PBEsol gives TiGeO<sub>4</sub> (space group No. 14) (-4.5% uniaxial strain along [100], other dimensions held) a lowest zone-center optical phonon frequency (negative if imaginary) of 76.11 cm-1, a relative permittivity ε<sub>r</sub> (electronic contribution, averaged over directions) of 6.071 and a direction-averaged n(0) of 2.464.
GFN1-xTB (tight binding) gives Mo2S3Se (space group Pmn21) (-3% biaxial strain in the (010) plane) (remark: doubtful: it relaxed to a cell whose proportions differ from the given one's by over 8%) a computed bandgap of 1.23 eV. Measurements on Mo2S3Se (alloy, P63/mmc) find an optical gap of 1.79 eV (1 layer, photoluminescence).
PBE predicts that half-Heusler DyPtBi (-0.5% biaxial strain in the (001) plane) (remark: doubtful: the cells may be in different spin or electronic states, so their differences needn't come from the stated change) has a magnetization M of 1.59 μB per atom.
GFN1-xTB (tight binding) predicts that CoNi<sub>4</sub>Si<sub>10</sub> (space group No. 139) (-1% uniaxial strain along [100]) has an atomic volume of 14.6 Å^3/atom.
r²SCAN gives Sn<sub>2</sub>GeSiO<sub>8</sub> (space group No. 65) (-2.4% uniaxial strain along [001]) a computed bandgap of 2.32 eV.
PBE predicts that KNaMg2As2 (space group P4mm) (remark: doubtful: it includes the strain energy of another functional's geometry) has an E<sub>f</sub> of -0.62 eV/atom.
PBEsol predicts that HfTiW<sub>2</sub>Mo<sub>2</sub> (space group No. 44) (-1% biaxial strain in the (001) plane) has an atomic volume of 17.0 Å^3/atom.
PBEsol gives TaGaAs (space group No. 5) an atomic volume of 16.0 Å^3/atom.